We ran optB88-vdW on intermetallic Li6CuAl (#187) and found that its V/N is 16.5 A^3/atom.
We ran GFN1-xTB (tight binding) on AlB7P8 (#187) and found that its V/N is 17.2 A^3/atom.
We ran PBE on WReO6 (P4/mmm) (+0.75% biaxial strain in the (001) plane) and found that its D(E) averaged from about 0.2 eV below to about 0.2 eV above EF is 0.174 states/eV per atom, its strain energy Es is 2.909 meV/atom and its average in-plane stress (tensile positive) is 4.663 GPa.
We ran HSE06@PBE on HfGeSi4N8 (#82) (+1.5% [001] uniaxial strain) and found that its calculated direct band gap is 3.916 eV.
We ran revPBE on a nanosheet of InAsS4 and found that its calculated band-gap energy is 0.00 eV.
We ran LDA on NiClI (R3m) (at 4 GPa) and found that its net magnetization is 0.35 Bohr magnetons per atom.
When Bi4Sb2Te9 (C2/m) (+3% biaxial strain in the (001) plane) is calculated with PET-OMat-S+D3(BJ) (machine-learned potential), the V/N is 34.0 A^3/atom.
When ScCrO3 (scandium chromium oxide) (#99) (pressurized to 6 GPa) is calculated with PBEsol (remark: doubtful), the D(E) averaged from about 0.2 eV below to about 0.2 eV above EF is 0.129 states/eV per atom and the spin polarization P close to the Fermi level is 43.36 %.
We ran PBE0 on LiCuFBr (#160) and found that its calculated direct band gap is 3.075 eV.
We ran PBE on NdCr4B (neodymium chromium boride) (#191) and found that its unit-cell parameter a is 5.231 angstrom and its unit-cell edge length c is 7.069 angstrom.
We ran r2SCAN on Ru2NbN2 (R3m) (on the lattice of Hf2NbN2) and found that its calculated band-gap energy is 0.00 eV.
When V4MnGeSi2 (#140) is calculated with PBE, the V/N is 13.1 A^3/atom.
When Pb3HfTi2O9 (lead hafnium titanium oxide) (#65) is calculated with CHGNet 0.3.0 (machine-learned potential), the V/N is 13.3 A^3/atom.
When Li3VO4 (lithium vanadium oxide) (#31) (-0.8% [010] uniaxial strain) is calculated with r2SCANh, the calculated band-gap energy is 5.20 eV. In experiments on unstrained Li3VO4 (Pmn21), the optical gap is 3.87 eV (single crystal, UV-visible transmission edge).
We ran PBE on a nanosheet of InSe (indium selenide) and found that its conduction band minimum below the vacuum level is 4.55 eV.
We ran PBEsol on CdMgCl4 (I-4) (remark: doubtful) and found that its hole effective mass mh* harmonically averaged over directions is 1.547 m0.
We ran LDA on Si2GeSn (#160) (biaxially strained by +1.5% in the (10-10) plane) and found that its D(E) averaged from about 0.2 eV below to about 0.2 eV above EF is 0.064 states/eV per atom.
When GeSiO4 (P63) (-3% biaxial strain in the (0001) plane, other dimensions held) is calculated with vdW-DF-cx, the calculated band-gap energy is 4.30 eV.
When WCrGe2Si2 (#38) (biaxially strained by -2% in the (100) plane) is calculated with MACE-MPA-0 (machine-learned potential), the strain energy Es is 16.89 meV/atom and the average in-plane stress (tensile positive) is -10.47 GPa.
When SnSiGe2 (P3m1) (+1% biaxial strain in the (0001) plane) is calculated with PBE, the D(E) averaged from about 0.2 eV below to about 0.2 eV above EF is 0.075 states/eV per atom, the strain energy Es is 1.974 meV/atom and the average in-plane stress (tensile positive) is 1.317 GPa.
We ran LDA on As2Se3 (#12) (under biaxial strain of +2% in the (100) plane, other dimensions fixed) and found that its calculated band-gap energy is 0.40 eV. Experimentally, unstrained As2Se3 (amorphous) has an optical gap of 1.76 eV (298 K, Tauc gap).
When CdHgBe3Se5 (Imm2) (-2.4% uniaxial strain along [100]) is calculated with PBE, the calculated band-gap energy is 1.03 eV.
When hcp Mg (#194) is calculated with PBEsol (remark: without LO-TO splitting), the ω_max(Γ) is 262 1/cm. Experiment gives Mg (P63/mmc) a highest zone-centre phonon of 7.23 THz, or 241 cm⁻¹ (hcp, 290 K, Γ3+ mode, from force-constant fit to measured phonon data).
When Pb5CdS4Se2 (Amm2) is calculated with rev-vdW-DF2, the V/N is 26.2 A^3/atom.
We ran LDA on Al2Ga2PAs3 (Pm) and found that its V/N is 21.8 A^3/atom.
When Sc3InGa2N6 (P3m1) is calculated with HSE06, the calculated band-gap energy is 2.38 eV.
We ran PET-OMat-S (machine-learned potential) on Sn2Si4C3Ge3 (Cm) (+1.2% biaxial strain in the (010) plane) and found that its V/N is 17.6 A^3/atom.
We ran PBE on GaAl2InO6 (gallium aluminum indium oxide) (#8) (biaxially strained by +2% in the (001) plane) and found that its unit-cell parameter a is 12.50 angstrom, its length of lattice vector b is 3.116 angstrom, its unit-cell edge length c is 5.978 angstrom, its volumetric mass density is 4.950 g/cm³, its mean nearest-neighbor separation is 1.898 angstrom and its shortest center-to-vertex distance in the Al coordination polyhedron is 1.800 angstrom.
When rhombohedral CsGeBr3 (biaxially strained by -2% in the (0001) plane) is calculated with PBE (remark: without LO-TO splitting), the ω_max(Γ) is 177 1/cm. Experiment gives unstrained CsGeBr3 (R3m) a highest zone-centre phonon of 160 cm⁻¹ (powder, unpolarised Raman).
When In8Te3Se3S2 (#156) (-1.2% [1-100] uniaxial strain) is calculated with optB88-vdW (remark: doubtful: the gap is so narrow that the bands may be crossed or inverted), the calculated band-gap energy is 0.08 eV.
We ran PBE on HfTiMo2Si4 (hafnium titanium molybdenum silicide) (#25) and found that its V/N is 15.7 A^3/atom.
When intermetallic PdNi5Al6 (#12) (biaxially strained by +1.5% in the (010) plane) is calculated with PBEsol, the V/N is 12.3 A^3/atom.